DFT results

HSE06@PBE predicts that a nanosheet of zinc cadmium selenide ZnCd₃Se₄ (I-42m) (5L) has a calculated smallest direct gap of 1.658 eV.

vdW-DF-C09 predicts that a nanosheet of hafnium zirconium sulfide Hf₂ZrS₆ (C2/m) (2L) has a calculated smallest direct gap of 1.050 eV.

HSE06@PBE gives the (001) surface of α-cristobalite SiO2 (P41212) (5.3 Å film) a calculated smallest direct gap of 5.325 eV. Experimentally, bulk SiO2 (P42/mnm) has an optical gap of 8.75 eV (single crystal, 290 K, optical absorption threshold).

DFT-PBEsol predicts that the (11-20) face of cadmium mercury telluride CdHgTe₂ (R3m) (d_slab = 9.4 Å) has a calculated smallest direct gap of 0.964 eV.

PBEsol+D3(BJ) gives orthorhombic barium hydride a calculated smallest direct gap of 3.241 eV.

HSE06@PBE predicts that an orthorhombic cesium lead bromide(010) slab (Pnma) (d_slab = 4.7 Å) has a calculated smallest direct gap of 4.649 eV.

DFT-PBEsol gives a niobium pentoxide(010) slab (Pmmn) (d_slab = 6.4 Å) a calculated smallest direct gap of 2.742 eV. Measurements on bulk Nb2O5 (orthorhombic T-phase, Pbam) find a band gap of 3.42 eV (powder, UV-vis spectroscopy).

LAK predicts that skippenite (Bi₂Se₂Te) (R-3m) has a calculated smallest direct gap of 1.020 eV. Experiment gives Bi2Se2Te (alloy, R-3m) a band gap of 0.25 eV (ARPES at 10-80 K).

PBE0@PBE predicts that a GeSi₅(11-20) slab (P3m1) (7.8-Å-thick slab passivated with hydrogen) has a calculated smallest direct gap of 2.511 eV.

DFT-HSE06 gives a silver copper sulfide(010) slab (Cmcm) (d_slab = 6.7 Å) a calculated smallest direct gap of 2.328 eV. Experimentally, bulk AgCuS (room-temperature orthorhombic (beta), Cmc21) has a band gap of 0.9 eV (optical diffuse reflectance).

rev-vdW-DF2 gives a nanosheet of lead tin oxide PbSnO₂ (P4mm) (1-layer-thick film) a calculated smallest direct gap of 2.460 eV.

DFT-PBEsol predicts that the (010) face of indium gallium arsenide InGa₅As₆ (Cm) (d_slab = 6.1 Å) has a calculated smallest direct gap of 0.580 eV.

HSE06@PBE gives antifluorite potassium telluride a calculated smallest direct gap of 2.896 eV.

DFT-PBE predicts that a strontium lanthanum gallate(100) slab (I4mm) (d_slab = 3.8 Å) has a calculated smallest direct gap of 3.164 eV.

HSE06@PBE predicts that a hafnium diselenide(001) slab (P2₁/c) (d_slab = 6.6 Å) has a calculated smallest direct gap of 2.279 eV. When bulk HfSe2 (1T, P-3m1) is measured, the smallest direct gap is 2.02 eV (reflectivity).

PBE+D3(BJ) predicts that S₂Se₄Sn₃ (R3) has a calculated smallest direct gap of 0.921 eV.

r2SCAN+SOC gives a thin film exposing the (100) face of AgOPTh (film thickness ~8 Å, plane indexed on the ordered lattice, Hf replacing the outermost Th atoms) a calculated smallest direct gap of 0.533 eV.

GLLB-SC predicts that CaV2O6 (C2/m) has a calculated smallest direct gap of 4.490 eV.

DFT-HSE06 gives an α-mercury sulfide(10-10) slab (d_slab = 11.9 Å) a calculated smallest direct gap of 2.579 eV. Experimentally, bulk HgS (P3121) has a band gap of 2.0 eV (red form).

DFT-HSE06 predicts that an indium(I) iodide(001) slab (Cmcm) (d_slab = 9.4 Å) has a calculated smallest direct gap of 2.162 eV.

HSE06@PBE predicts that the (100) surface of rutile SnO2 (P42/mnm) (11.9 Å film) has a calculated smallest direct gap of 3.143 eV. Measurements on bulk SnO2 (tetragonal, P42/mnm) find a band gap of 3.6 eV.

PBE0@PBE gives GeO₄Si (P-42₁m) a calculated smallest direct gap of 5.723 eV.

HSE06@PBE predicts that a nanosheet of boron arsenide (P-6m2) (1-layer-thick film) has a calculated smallest direct gap of 1.192 eV. In the lab, bulk BAs (F-43m) shows a smallest direct gap of 4.12 eV (298 K, ellipsometry).

HSE06@PBE gives an elpasolite-type AgCs₂F₆In(110) slab (d_slab = 6.4 Å) a calculated smallest direct gap of 4.468 eV.

DFT-PBEsol predicts that a chalcopyrite copper gallium telluride(110) slab (d_slab = 8.5 Å) has a calculated smallest direct gap of 1.096 eV. As measured, bulk CuGaTe2 (chalcopyrite, I-42d) has a band gap of 1.23 eV.

PBE+D4 gives a thin film exposing the (100) face of Al₃AsN₂ (~10 Å thick, indexed on the ordered crystal's axes) a calculated smallest direct gap of 1.381 eV.

HSE03 gives yttrium hafnate (C2/m) a calculated smallest direct gap of 5.858 eV.

DFT (LDA) gives a nanosheet of SbScSeTe₂ (R3m) (2L) (remark: doubtful: the gap is so narrow that the bands may be crossed or inverted) a calculated smallest direct gap of 0.187 eV.

DFT (LDA) predicts that an AsGa₂P(11-20) slab (R3m) (d_slab = 9.7 Å) has a calculated smallest direct gap of 1.025 eV. When GaP0.5As0.5 (alloy, F-43m) is measured, the smallest direct gap is 2.04 eV (polycrystal, 1e+17 carriers per cm³, 300 K, electroreflectance).

PBE+SOC gives the (110) surface of CdO (F-43m) (9.0 Å film) a calculated smallest direct gap of 0.602 eV. In experiments on bulk CdO (rock salt, Fm-3m), the smallest direct gap is 2.3 eV.

PBE0@PBE gives the (11-20) surface of Tl3Cl2I (P-6m2) (9.2 Å film) a calculated smallest direct gap of 4.053 eV.

PBE0@PBE gives a sheet of GeS (R3m) (3 layers) a calculated smallest direct gap of 2.572 eV. In the lab, bulk GeS (Pnma) shows a smallest direct gap of 1.59 eV (single crystal, 295 K, photoreflectance).